DFT results

WTiO4 (Cmmm) (+2% biaxial strain in the (010) plane) was studied in PBEsol, where its computed band gap equals 0.00 eV.
Within PBEsol, InGaO3 (R-3) (+1.2% biaxial strain in the (0001) plane) is found to have an energy relative to the unstrained cell of 3.497 meV/atom and a mean in-plane stress, positive in tension of 4.374 GPa.
Within PBE, ordered Al0.75Ga0.25P (P-43m) (remark: doubtful) is found to have a mean electron mass of 0.39 electron masses.
delta-WN (-1.5% (11-20) biaxial strain) was studied in PBE, where its volume equals 10.2 Å³ per atom. Experiment gives unstrained WN (P-6m2) a volume of 10.23 Å³/atom (diffraction).
Within TASK, NiPSe3 (R3) is found to have a net moment of 0.00 μB per atom.
Within PBEsol, Cr2O3 (R-3c) (-2.25% uniaxial strain along [0001]) is found to have a volume of 9.3 Å³ per atom. As measured, unstrained Cr2O3 (R-3c) has a volume of 9.64 Å³/atom (diffraction).
rock salt YN (Fm-3m) was studied in r2SCAN, where its bulk modulus equals 170 GPa.
SnSi3Ge4 (P3m1) (+3% shear strain between [0001] and [1-100]) was studied in PET-OMAD-S (machine-learned potential), where its energy relative to the unstrained cell equals 2.100 meV/atom and its shear stress equals 0.974 GPa.
Within LDA, Cd5S3Se2 (R3m) (+3% biaxial strain in the (0001) plane, other dimensions held) is found to have a hole mass (harmonic mean over directions) of 0.157 m_e, an energy relative to the unstrained cell of 18.69 meV/atom and a mean in-plane stress, positive in tension of 3.661 GPa.
Within HSE03, ordered Ge0.5Si0.5O2 (Cmmm) is found to have a computed band gap of 4.68 eV.
Bi2SbTe3 (P-3m1) (-2.4% (0001) biaxial strain, out-of-plane dimension fixed) was studied in r2SCAN+rVV10, where its density of states within about 0.2 eV of the Fermi level equals 0.585 states/eV per atom.
Ag2PdBr4 (P4/mmm) was studied in HSE06@PBE, where its computed band gap equals 1.47 eV.
Within PBE, TiCu (P3m1) (on the lattice of AlCu) is found to have a resistivity times mean free path, ρλ (along c) of 11.33 10⁻¹⁶ Ω m².
LiInO2 (I4_1/amd) (-1% strain applied along the [001] axis) was studied in PBE (remark: without LO-TO splitting), where its top optical phonon equals 520 cm⁻¹.
Cs2MnTe2 (Ibam) was studied in PBEsol+U, where its net moment equals 1.00 μB per atom.
Within PBEsol, beta-cristobalite SiO2 (Fd-3m) (remark: doubtful) is found to have a hole mass (harmonic mean over directions) of 1.545 m_e.
A two-dimensional crystal of ZnO (in-plane strain: +0.75%, biaxial) was studied in PBE+D4+U, where its computed smallest direct gap equals 3.399 eV.
Within HSE06+D3(BJ), ordered SnS1.5Se0.5 (Cm) (Cm atomic arrangement with 42% mixed pairs) is found to have a computed band gap of 1.52 eV.
ScGa3O6 (Cm) was studied in MACE-MPA-0 (machine-learned potential), where its volume equals 11.6 Å³ per atom.
Within PBEsol, ordered WSe1.75S0.25 (Cm) (remark: doubtful) is found to have a mean electron mass of 0.44 electron masses.
Within PBE, Hg2BiCl (R3m) is found to have a lattice constant a of 4.970 Å, a lattice constant c of 21.46 Å, a density of 7.004 g/cm³ and a mean distance to the nearest neighbour of 2.889 Å.
Sc4AlN5 (C2/m) was studied in PBEsol, where its mean distance from the Al site to its 6 nearest neighbours equals 2.141 Å.
RuZrMo4N6 (P3m1) was studied in WC (remark: doubtful: it includes the strain energy of another functional's geometry), where its energy of formation equals -0.55 eV per atom.
Within HSE06@PBE, Sr4ICl7 (Pm) is found to have a computed band gap of 5.43 eV.
Within PBEsol, Ag3Hg (Pm-3m) is found to have an elastic constant C44 of 42.60 GPa, a Poisson's ratio (Hill average) of 0.382, a longitudinal speed of sound in a polycrystal of 3.445 km/s, a transverse speed of sound in a polycrystal of 1.506 km/s and an elastic Debye temperature of 194.6 K.
MoSi2-type Hf2Cu (I4/mmm) (+1.2% uniaxial strain along [001]) was studied in PBEsol, where its volume equals 18.1 Å³ per atom. When unstrained Hf2Cu (I4/mmm) is measured, the volume is 18.64 Å³/atom (diffraction).
CaSc2Si2 (P4mm) was studied in WC (remark: doubtful: it includes the strain energy of another functional's geometry), where its energy of formation equals -0.26 eV per atom.
PbNdZnTaO6 (F-43m) (at 5 GPa) was studied in LAK, where its volume equals 12.7 Å³ per atom.
Within MACE-MPA-0 (machine-learned potential), Sr2PtTeO6 (I4/m) is found to have a volume of 14.0 Å³ per atom.
Within PET-MAD-S 1.6 (machine-learned potential), cubic LuH2 is found to have a lowest optical phonon at the zone centre (negative if imaginary) of 1089 cm⁻¹.
Si2GeO6 (C222) (-1% (010) biaxial strain) was studied in HSE06@PBE, where its computed smallest direct gap equals 6.735 eV.
Within PBE+U, BiNiPbO5 (C2/m) is found to have a computed gap between filled and empty bands at the mesh's k-points, which can be wider than the band gap (0 if under 0.1 eV) of 0.00 eV.